First-principles data

We ran PET-MAD-S 1.6 (machine-learned potential) on ordered In₀.₅Al₀.₅Bi (#122) (on the lattice of InGaBi2) (remark: without LO-TO splitting) and found that its highest Γ-point phonon frequency is 289 1/cm.
We ran r²SCAN on Cs₃SO₄H (#215) (on the lattice of Cs3SO4F) (remark: without LO-TO splitting) and found that its highest Γ-point phonon frequency is 1081 1/cm.
When SrCu₂SiTe₄ (#23) is calculated with optB88-vdW (remark: without LO-TO splitting), the highest Γ-point phonon frequency is 332 1/cm.
When TaVGe (#129) is calculated with PBEsol (remark: without LO-TO splitting), the highest Γ-point phonon frequency is 336 1/cm.
When RuPt (#123) is calculated with PET-OMAD-S (machine-learned potential) (remark: without LO-TO splitting), the highest Γ-point phonon frequency is 206 1/cm.
We ran HSE06 on TiAuZnAl (#47) (remark: without LO-TO splitting) and found that its highest Γ-point phonon frequency is 334 1/cm.
When ZrMo₂SiC₄ (#156) is calculated with HSE12 (remark: without LO-TO splitting), the highest Γ-point phonon frequency is 785 1/cm.
When full-Heusler LiRh₂Si is calculated with HISS (remark: without LO-TO splitting), the highest Γ-point phonon frequency is 518 1/cm.
When AcScSeO₆ (#149) is calculated with r2SCAN+D3(BJ) (remark: without LO-TO splitting), the highest Γ-point phonon frequency is 698 1/cm.
When KAgTe (P-6m2) is calculated with LDA (remark: without LO-TO splitting), the highest Γ-point phonon frequency is 159 1/cm.
When RuPt₂Al₄ (#166) is calculated with PET-OMAD-S (machine-learned potential) (remark: without LO-TO splitting), the highest Γ-point phonon frequency is 351 1/cm.
When CoPdNi₄ (#65) (+2.25% biaxial strain in the (001) plane) is calculated with PET-OMat-S (machine-learned potential) (remark: without LO-TO splitting), the highest Γ-point phonon frequency is 255 1/cm.
We ran PBEsol on In3GaP4 (Amm2) (remark: without LO-TO splitting) and found that its highest Γ-point phonon frequency is 340 1/cm.
We ran LDA on Cd₂OSe (#156) (at 1 GPa) (remark: without LO-TO splitting) and found that its highest Γ-point phonon frequency is 431 1/cm.
When Sc₃InO (#221) is calculated with PET-OMat-S (machine-learned potential) (remark: without LO-TO splitting), the highest Γ-point phonon frequency is 435 1/cm.
We ran HSE06 on ZrP₂ (#191) (remark: without LO-TO splitting) and found that its highest Γ-point phonon frequency is 279 1/cm.
When LiHfIrSn (#216) is calculated with PBEsol (remark: without LO-TO splitting), the highest Γ-point phonon frequency is 386 1/cm.
We ran PET-OMat-S+D3(BJ) (machine-learned potential) on YVS₄ (#2) (at 2 GPa) (remark: without LO-TO splitting) and found that its highest Γ-point phonon frequency is 538 1/cm.
When Au4H4SeS3 (Cm) (-0.8% biaxial strain in the (100) plane) is calculated with rVV10 (remark: without LO-TO splitting), the highest Γ-point phonon frequency is 2418 1/cm.
When CaPtGeSi2 (I4mm) is calculated with PET-OMat-S (machine-learned potential) (remark: without LO-TO splitting), the highest Γ-point phonon frequency is 338 1/cm.
We ran PBEsol on AlTe (#225) (remark: without LO-TO splitting) and found that its highest Γ-point phonon frequency is 150 1/cm.
When NaAgCdSnS4 (I-4) is calculated with r²SCAN (remark: without LO-TO splitting), the highest Γ-point phonon frequency is 342 1/cm.
We ran rVV10 on 1T-VS₂ (#164) (+2.25% shear strain between [11-20] and [0001]) (remark: without LO-TO splitting) and found that its highest Γ-point phonon frequency is 397 1/cm. As measured, unstrained VS2 (P-3m1) has a highest zone-centre phonon of 390 cm⁻¹ (powder, 5 K, far-infrared absorption in a CsI pellet).
When CV₂ (#164) (+1.2% uniaxial strain along [11-20]) is calculated with LDA (remark: doubtful: the cells may differ in a second way, such as a distortion that only some of them made, so their differences needn't come from the stated change; without LO-TO splitting), the highest Γ-point phonon frequency is 759 1/cm.
When Ba₂NCl (#166) is calculated with PET-OMAD-S (machine-learned potential) (remark: without LO-TO splitting), the highest Γ-point phonon frequency is 307 1/cm.
We ran HSE06 on TiCr5 (C2/m) (remark: without LO-TO splitting) and found that its highest Γ-point phonon frequency is 375 1/cm.
We ran PET-OMAD-S (machine-learned potential) on Nb₅Si (#65) (remark: without LO-TO splitting) and found that its highest Γ-point phonon frequency is 285 1/cm.
We ran HSE06 on RhTeS₂ (#12) (+1.6% biaxial strain in the (001) plane) (remark: without LO-TO splitting) and found that its highest Γ-point phonon frequency is 367 1/cm.
When MgY3C (Pm-3m) (+1% uniaxial strain along [110]) is calculated with SevenNet-0 (machine-learned potential) (remark: without LO-TO splitting), the highest Γ-point phonon frequency is 339 1/cm.
We ran SevenNet-0 (machine-learned potential) on Mo₃Cr (#71) (remark: without LO-TO splitting) and found that its highest Γ-point phonon frequency is 213 1/cm.
When RhAu (#141) (on the lattice of RhPt) is calculated with PET-OMat-S (machine-learned potential) (remark: without LO-TO splitting), the highest Γ-point phonon frequency is 226 1/cm.
When RuIr4 (R-3m) is calculated with PBEsol (remark: without LO-TO splitting), the highest Γ-point phonon frequency is 226 1/cm.